Computed values

Calculations on ZnGeN2 (space group R3m) with PBE+D3(BJ) yield a density ρ of 5.896 g/cc, a mean NN distance of 1.880 angstrom, a unit-cell edge length a of 3.197 angstrom, a lattice parameter c of 15.84 angstrom and a first-shell ⟨d⟩ at the Ge site of 1.785 angstrom. With MACE-MPA-0 (machine-learned potential), we obtain for orthorhombic TiO2 (space group No. 62) (remark: doubtful) a mean atomic volume of 17.3 Å³ per atom. Measurements on TiO2 (P42/mnm) find a volume of 10.41 Å³/atom (diffraction). Calculations on monoclinic LuYLa2O6 (space group No. 6) with r²SCAN (remark: doubtful) yield an effective mass of electrons of 0.75 mₑ. Calculations on tetragonal VZrC2 (space group No. 123) with GGA-PBEsol yield a N(EF) of 0.477 states/eV per atom and a Fermi-surface average of vF of 4.048 10⁵ m/s. With PET-OMAD-S (machine-learned potential), we obtain for trigonal WTaCN (space group No. 156) an incompressibility of 259 GPa. With r²SCAN, we obtain for cubic PbCdLi2 (space group No. 225) a lowest optical phonon frequency at Γ (imaginary shown as negative) of 67.82 cm-1. Calculations on cubic CoAl (space group No. 221) (with the lattice vectors of TiCo) with PET-OMat-S (machine-learned potential) yield a polycrystalline P-wave velocity of 5.776 km/s, a polycrystalline shear wave velocity of 3.362 km/s and a Debye temperature from elastic wave velocities of 469.1 K. When unstrained CoAl (Pm-3m) is measured, the Debye temperature is 630 K (calorimetric, adiabatic low-temperature calorimetry). With GGA-PBE, we obtain for NiAs-type MnSb (space group No. 194) (+2% biaxial strain parallel to (0001)) an average DOS within approximately ±0.2 eV of the Fermi level of 0.568 states/eV per atom, an electron spin polarization in an energy window around EF of 1.59 %, a largest on-site spin moment of 3.322 Bohr magnetons, an elastic strain energy of 5.157 meV per atom and a direction-averaged in-plane stress σip (positive for tension) of 2.242 GPa. As measured, unstrained MnSb (NiAs type, P63/mmc) has an ordered moment of 3.3 μB (powder, for Mn, 293 K, magnetic form factor extrapolated to zero scattering vector, neutron diffraction).